Simulation summary

formula	space group	method	remark	ω_max(Γ) [cm^-1]	experiment
zirconium titanate	I41/a	DFT (r2SCAN)	without LO-TO splitting	779	ZrTiO4 (alloy, Pbcn): highest zone-centre phonon = 799 cm⁻¹ (Raman spectroscopy)
AuScS2	Pnma	r2SCANh	without LO-TO splitting	403	-
KVCl6	C2/c	r2SCAN+rVV10	without LO-TO splitting	387	-
Na4Li2Fe3(PO4)4	P-1	r2SCAN+U	without LO-TO splitting	1131	-
NbKO2	P63/mmc	r2SCANh	without LO-TO splitting	690	-
GaHg2SCl2	C2/m	HSEsol	without LO-TO splitting	385	-
TiBa2RbO4F	I4/mcm	DFT (r2SCAN)	without LO-TO splitting	751	-
Sc7Au8YS16	R-3m	r2SCANh	without LO-TO splitting	431	-
W3Nb2HfMgLi2O18	P1	DFT (r2SCAN)	without LO-TO splitting	965	-
Ta2KRb3Cs2O8	R3	PBE0	without LO-TO splitting	853	-
pyrochlore yttrium dititanate	-	DFT (r2SCAN)	without LO-TO splitting	785	-
Na4Hf3O9	P212121	r2SCAN0	without LO-TO splitting	1054	-
Ti4La4SrO15	P-3c1	DFT (r2SCAN)	without LO-TO splitting	784	-
InFe2CuSe4	I-42m	r2SCAN+U	without LO-TO splitting	225	-
neodymium niobate	P2/c	r2SCANh	without LO-TO splitting	813	-
ZnTiWO6	P3	hybrid DFT (HSE06)	without LO-TO splitting	859	-
Ca4HfTi3Si4O20	P-1	PBE0	without LO-TO splitting	1045	-
Ti3Mn5GeO18	Cm	PBEsol+U	without LO-TO splitting	793	-
WMg5C4	Pmmn	r2SCANh	without LO-TO splitting	848	-
Ga2InN3	Cc	r2SCANh	without LO-TO splitting	683	-
Nb8NaK7O16F16	P1	r2SCANh	without LO-TO splitting	982	-
CaPb3Te4	Pm-3m	r2SCAN+rVV10	without LO-TO splitting	149	-
GaWN3	Cc	r2SCANh	without LO-TO splitting	1128	-
Hg3MoO4	P2/c	r2SCAN+rVV10	without LO-TO splitting	894	-
Ta3Li3OS2F12	Cc	r2SCANh	without LO-TO splitting	951	-
vanadium dioxyfluoride	Cc	r2SCAN+U	without LO-TO splitting	1046	-
SiO2	R32	DFT (r2SCAN)	without LO-TO splitting	1183	SiO2 (rutile (stishovite), P42/mnm): highest zone-centre phonon = 967 cm⁻¹ (Raman scattering)
Sn5CdRh4NbSc4Li5	I-4	r2SCANh	without LO-TO splitting	420	-
Pb4Zr3TiO12	Pm	hybrid DFT (HSE06)	without LO-TO splitting	781	-
Li4O(O2)	P-6m2	DFT (r2SCAN)	without LO-TO splitting	757	-
ReRb3O5	P3121	r2SCAN0	without LO-TO splitting	932	-
TiNiNa2O4	P2/c	r2SCAN+U	without LO-TO splitting	652	-